First-principles data

With rVV10, we obtain for PtTa$_2$S$_4$Se$_2$ (C2/m, no. 12) a density of electronic states g(E) within roughly 0.2 eV on either side of the Fermi level of 0.172 states/eV per atom. Calculations on Ga$_3$AlAs$_2$Sb$_2$ (Pmm2, no. 25) with MACE-MPA-0+D3(BJ) (machine-learned potential) yield a wavenumber of the lowest-lying optical phonon at the Brillouin zone centre (negative if imaginary) of 53.17 1/cm. Calculations on LiSrP (P-6m2) (+1.2% biaxial strain in the (11-20) plane) with SG4 (remark: without LO-TO splitting) yield a highest Γ-point phonon frequency of 437 1/cm. With r²SCAN, we obtain for Ir$_2$CuGa (Fm-3m, no. 225) a density of electronic states g(E) within roughly 0.2 eV on either side of the Fermi level of 0.911 states/eV per atom and a ⟨v$_F$⟩ of 4.060 10⁵ m/s. Calculations on rocksalt SrO (Fm-3m, no. 225) ((110) biaxial strain, ε = -1.2%) with HSE12s yield a calculated energy band gap of 4.97 eV. In the lab, unstrained SrO (NaCl type, Fm-3m) shows a band gap of 6.0 eV (approximate). With r²SCAN, we obtain for BaWAs$_3$ (C2/m, no. 12) a mean atomic volume of 29.0 Å³ per atom. With MACE-MPA-0 (machine-learned potential), we obtain for Mn$_2$AlB$_2$ MAB phase a mean atomic volume of 9.0 Å³ per atom. In the lab, Mn2AlB2 (Cmmm) shows a volume of 9.35 Å³/atom (diffraction). With r²SCAN+rVV10, we obtain for SrFe$_2$F$_6$ (P-31m, no. 162) a mean atomic volume of 14.4 Å³ per atom. Calculations on Ru$_3$Al$_2$Si (P4/mmm, no. 123) with r²SCAN yield an E$_f$ of -0.75 eV atom⁻¹. Calculations on LiSi (P3m1, no. 156) with LDA yield a calculated energy band gap of 0.00 eV. Calculations on Ba2Ca2BiTe2Br (I4/mmm) with r²SCAN+D4+SOC yield a hole eff. mass (directional harmonic avg.) of 0.249 m0. With GGA-PBEsol, we obtain for cubic Na$_3$SbS$_4$ a calculated energy band gap of 1.85 eV. Calculations on AgCu (P6$_3$/mmc, no. 194) with SCAN yield a density of electronic states g(E) within roughly 0.2 eV on either side of the Fermi level of 0.263 states/eV per atom and a ⟨v$_F$⟩ of 8.452 10⁵ m/s. With SevenNet-l3i5 (machine-learned potential), we obtain for SrMgC$_2$O$_6$ (R-3, no. 148) ((0001) biaxial strain, ε = -1%) a mean atomic volume of 11.8 Å³ per atom. With GGA-PBEsol, we obtain for RhAg2Zn4 (I4/mmm) a wavenumber of the lowest-lying optical phonon at the Brillouin zone centre (negative if imaginary) of 39.67 1/cm, a ρ$_{ab}$ (phonon-limited, 300 K) of 26.88 μΩ-cm, a 300 K lattice-scattering resistivity along c of 10.51 μΩ-cm, an EPC constant λ of 0.304 and an average distance an electron travels between collisions at 300 K of 11.41 nm. Calculations on BaAuCd$_3$ (I4mm, no. 107) with MS0 yield a density of electronic states g(E) within roughly 0.2 eV on either side of the Fermi level of 0.583 states/eV per atom. Calculations on ZrOsIrAl (F-43m, no. 216) (keeping the TiOsIrAl lattice) with r²SCAN yield an average nearest-neighbor distance of 2.633 angstrom and a mean bond length between the Zr site and its 8 nearest neighbours of 2.633 angstrom. With DD-r²SCANH, we obtain for Sc$_2$Al$_3$N$_5$ (Imm2, no. 44) a calculated energy band gap of 4.50 eV. Calculations on Mg2Be3S2Se3 (R3m) with HSE06 yield a calculated minimum direct band gap of 3.670 eV. Calculations on GaNbO$_4$ (Cmcm, no. 63) with vdW-DF-C09 yield a m$_e$* of 0.87 m0. With PET-OMat-S (machine-learned potential), we obtain for ZnCd2HgS4 (P-42m) a wavenumber of the lowest-lying optical phonon at the Brillouin zone centre (negative if imaginary) of 40.65 1/cm. Calculations on PtAl$_4$Si (P4/mmm, no. 123) with HSE06 yield an elastic stiffness coefficient c$_{33}$ of 167.3 GPa, an elastic stiffness coefficient c$_{44}$ of 84.41 GPa, a Poisson's ratio (Voigt–Reuss–Hill average) of 0.276, an isotropic aggregate V$_P$ of 6.058 km/s, a transverse acoustic velocity v$_T$ in polycrystalline form of 3.371 km/s and a θ$_D$ from the mean sound velocity of 431.5 K. Calculations on BaZnO$_2$ (Cmcm, no. 63) with WC yield a mean atomic volume of 15.3 Å³ per atom. When BaZnO2 (P3121) is measured, the volume is 17.00 Å³/atom (diffraction). With r²SCAN+D3(BJ), we obtain for CdZnGa6 (P4/mmm) a calculated energy band gap of 0.00 eV. With r²SCAN, we obtain for ZrS$_2$ (Fd-3m, no. 227) a calculated energy band gap of 0.79 eV. As measured, ZrS2 (P-3m1) has a band gap of 1.7 eV. Calculations on GaAlB$_2$Sb$_4$ (Pmm2, no. 25) ((001) biaxial strain, ε$_∥$ = +3%, ε$_⊥$ = 0) with optPBE-vdW (remark: without LO-TO splitting) yield a highest Γ-point phonon frequency of 462 1/cm. Calculations on Zr$_6$Ta$_3$Ir$_2$Rh (Cmmm, no. 65) ((100) biaxial strain, ε = +0.75%) with HSE06 yield a mean atomic volume of 19.1 Å³ per atom. Calculations on Cs$_3$BrCl$_2$ (Cmcm, no. 63) with r²SCAN yield an E$_f$ of -2.18 eV atom⁻¹. Calculations on 2H-AuAlO2 (P63/mmc) with HSE06 yield a calculated energy band gap of 1.87 eV. With HSE06, we obtain for Rh2ZnAl (P4/mmm) an elastic stiffness coefficient c$_{13}$ of 139.8 GPa, an elastic stiffness coefficient c$_{33}$ of 310.7 GPa, an elastic stiffness coefficient c$_{44}$ of 117.1 GPa, a Poisson's ratio (Voigt–Reuss–Hill average) of 0.276, an isotropic aggregate V$_P$ of 6.050 km/s and a transverse acoustic velocity v$_T$ in polycrystalline form of 3.368 km/s. Calculations on PdSn$_4$ (Ccce, no. 68) (keeping the AuSn$_4$ lattice) with r²SCAN yield a density of electronic states g(E) within roughly 0.2 eV on either side of the Fermi level of 0.374 states/eV per atom. With SevenNet-l3i5 (machine-learned potential), we obtain for tetragonal FeSi$_2$ an E$_f$ of -0.42 eV atom⁻¹. In experiments on it, the formation enthalpy is -77.8 kJ/mol, or -0.269 eV/atom (tetragonal).